First-principles data

1. orthorhombic Ru$_3$Rh (010) (Pmmn, No. 59), thickness t = 6.5 Å: PBE mean nearest-neighbour (NN) spacing 2.603 angstrom, film thickness (nucleus to nucleus) 4.248 angstrom, shortest interatomic distance 2.586 angstrom
2. orthorhombic FeCu$_5$PtNi (Amm2, No. 38): PBEsol calculated bandgap energy 0.00 eV
3. tetragonal KNaTa$_2$O$_6$ (P4/mmm, No. 123), $\mathrm{Cl_{O}}$ (4-fold site), 1 of 24 replaced: SevenNet-0 (machine-learned potential) substitution energy 3.06 eV
4. tetragonal FeS (P4/nmm, No. 129), isolated sheet, 1-layer-thick film: SevenNet-l3i5 (machine-learned potential) (remark: doubtful: it includes the strain energy of another functional's geometry) formation energy per atom -0.57 eV/atom
5. trigonal Ga$_2$AsSb (11$\bar{2}$0) (P3m1, No. 156), thickness t = 10.6 Å: r2SCAN E$_{vac}$ − E$_{CBM}$ 3.91 eV
6. cubic Ti$_2$C (001) (Fd$\bar{3}$m, No. 227), thickness t = 4.3 Å: r2SCAN (remark: doubtful: it includes the strain energy of another functional's geometry) surface energy σ 1.98 J m-2
7. orthorhombic Ru$_6$Ga$_5$Al (Pmmm, No. 47), $\mathrm{Cu_{Ru}}$ (next to 8 Ga), doped with 8.33% copper: PBE D(E) averaged from about 0.4 eV below to about 0.4 eV above E$_F$ 0.657 states/eV per atom
8. orthorhombic HfTiN (Pmn2$_1$, No. 31), neutral $\mathrm{Hf_{Ti}}$, 24-atom host supercell: PBE D(E) averaged from about 0.4 eV below to about 0.4 eV above E$_F$ 0.486 states/eV per atom
9. monoclinic In$_2$GaSe$_2$S (Cm, No. 8): SevenNet-l3i5+D3(BJ) (machine-learned potential) modulus of rigidity (Hill average) 11.35 GPa, VRH-averaged elastic modulus E 30.20 GPa
10. orthorhombic Ni$_2$GeSi (100) (Pmn2$_1$, No. 31), thickness t = 5.1 Å: PBE D(E) averaged from about 0.2 eV below to about 0.2 eV above E$_F$ 0.487 states/eV per atom
11. tetragonal Ba$_2$ZrS$_4$ (100) (I4/mmm, No. 139), thickness t = 9.9 Å: PBEsol mean nearest-neighbour (NN) spacing 2.649 angstrom, film thickness (nucleus to nucleus) 7.844 angstrom, shortest interatomic distance 2.384 angstrom
12. trigonal TiMo$_3$CN$_3$ (P3m1, No. 156): r2SCAN length of lattice vector a 2.874 angstrom, lattice parameter c 11.32 angstrom
13. HfO2 (P42/nmc), Sc substituting for Hf, 12.5% Sc: HSE03 calculated largest energy gap near the Fermi level 5.702 eV, calculated E$_{LUMO}$ − E$_{HOMO}$ 0.000 eV, net spin magnetization integrated over the cell 0.999 Bohr magnetons, largest on-site spin moment 0.078 Bohr magnetons; vs expt.: undoped HfO2 (phase not stated): band gap = 5.78 eV
14. tetragonal Ba$_2$SrPbO (P4/mmm, No. 123): r2SCAN average volume per atom 31.9 A^3/atom
15. trigonal Ga$_3$AsSb$_2$ (P3m1, No. 156), $\mathrm{Sn_{Ga}}$ (next to 1 As and 3 Sb), 1 of 12 replaced: r2SCAN+rVV10 (remark: doubtful: it includes the strain energy of another functional's geometry) substitution energy 1.20 eV
16. Sn2PbSeTe2 (P3m1), (11-20) surface, 8.8 Å film: rSCAN E$_{vac}$ − E$_{VBM}$ 4.71 eV
17. TiMoN (I41md), (110) surface, 4.4 Å film: LDA (remark: doubtful: it includes the strain energy of another functional's geometry) surface energy σ 3.15 J m-2
18. trigonal Li$_2$SnN$_2$ (11$\bar{2}$0) (P$\bar{3}$m1, No. 164), thickness t = 9.8 Å: r2SCAN E$_{vac}$ − E$_{VBM}$ 4.50 eV
19. monoclinic HfTa$_2$Ge$_4$Si$_2$ (P2, No. 3): PBEsol formation energy per atom -0.46 eV/atom
20. CrB-type NiB (001), thickness t = 5.9 Å: PBEsol D(E) averaged from about 0.2 eV below to about 0.2 eV above E$_F$ 0.329 states/eV per atom
21. tetragonal SnGeTe$_2$ (110) (P4/mmm, No. 123), thickness t = 9.2 Å: r2SCAN (remark: doubtful: it includes the strain energy of another functional's geometry) surface energy σ 0.23 J m-2
22. orthorhombic In$_2$Ga$_5$P$_7$ (Imm2, No. 44), $\mathrm{Hg_{Ga}}$ (site 1 of 3), doped with 10% mercury: r2SCAN calculated largest energy gap near the Fermi level 1.255 eV, calculated E$_{LUMO}$ − E$_{HOMO}$ 0.000 eV
23. rhombohedral Mg$_2$AsCl (11$\bar{2}$0) (R3m, No. 160), thickness t = 10.9 Å: PBEsol E$_{vac}$ − E$_{VBM}$ 4.54 eV
24. rhombohedral GaAlNAs (11$\bar{2}$0) (R3m, No. 160), thickness t = 5.3 Å: r2SCAN+rVV10 E$_{vac}$ − E$_{CBM}$ 4.22 eV
25. cubic Sr$_4$Bi$_3$ (I$\bar{4}$3d, No. 220), $\mathrm{In_{Bi}}$, doped with 16.7% indium: PBE length of lattice vector a 10.25 angstrom, average nearest-neighbor distance at the 8-coordinate dopant site 3.667 angstrom, relative variation of the volume per atom 0.934 %
26. orthorhombic YSc$_2$N$_3$ (Immm, No. 71): RPBE (remark: doubtful: it includes the strain energy of another functional's geometry) formation energy per atom -1.61 eV/atom
27. monoclinic YScSi$_2$O$_7$ (C2, No. 5), $\mathrm{Al_{Si}}$, 1 of 6 replaced: PBEsol net spin magnetization integrated over the cell 1 Bohr magnetons, largest on-site spin moment 0.338 Bohr magnetons
28. Al2Ga2Sb3Bi (Pmm2): PBEsol average volume per atom 29.6 A^3/atom
29. Sc2Ge2Se5 (P-3m1): rVV10 length of lattice vector a 3.971 angstrom, lattice parameter c 16.07 angstrom, ρ 4.768 g/cm³, mean nearest-neighbour (NN) spacing 2.756 angstrom, mean interlayer spacing ⟨d⟩ 16.07 angstrom
30. CdZnSe2 (Pmc21): PBEsol+U calculated bandgap energy 0.88 eV; vs expt.: CdZnSe2 (alloy, F-43m): band gap = 2.1 eV (experimental value quoted from Adachi's 2009 compilation)
31. cubic RuPtAl$_2$ (Fm$\bar{3}$m, No. 225), $\mathrm{Au_{Pt}}$, 1 of 8 replaced: LAK (remark: doubtful: it includes the strain energy of another functional's geometry) substitution energy 2.60 eV
32. Bi$_2$Te$_3$, $\mathrm{Zn_{Bi}}$ in a sheet, doped with 12.5% zinc: HSEsol calculated largest energy gap near the Fermi level 1.311 eV, calculated E$_{LUMO}$ − E$_{HOMO}$ 0.000 eV